WPd6Zn [P4/mmm] / MACE-MPA-0 (machine-learned potential) (remark: without LO-TO splitting) / highest Γ-point phonon frequency: 221 1/cm
PbZn5S4Te2 [Cm] / DFT-HSE06 (remark: without LO-TO splitting) / highest Γ-point phonon frequency: 322 1/cm
Sr2CoZnO2Se2 [P3m1], -1.5% axial strain in the [11-20] direction / DFT-r2SCAN (remark: not the ground state; without LO-TO splitting) / highest Γ-point phonon frequency: 631 1/cm
ordered CdS0.4Te0.6 [I-4m2] / DFT-r2SCAN (remark: without LO-TO splitting) / highest Γ-point phonon frequency: 255 1/cm
Mg2GaBiO6 [R3], (10-10) in-plane biaxial strain of -4.5% / DFT-PBEsol (remark: without LO-TO splitting) / highest Γ-point phonon frequency: 672 1/cm
Zr2P2S [I4/mmm] / DFT-PBEsol (remark: without LO-TO splitting) / highest Γ-point phonon frequency: 413 1/cm
α-TiCr2, sheared by +3.38% between the [001] and [110] axes / DFT-PBEsol (remark: without LO-TO splitting) / highest Γ-point phonon frequency: 425 1/cm
wolframite-type NiMoO4 / MACE-MPA-0 (machine-learned potential) (remark: not the ground state; without LO-TO splitting) / highest Γ-point phonon frequency: 799 1/cm [experimental value: highest zone-centre phonon = 852 cm⁻¹ (polycrystal, 295 K, Raman spectroscopy)]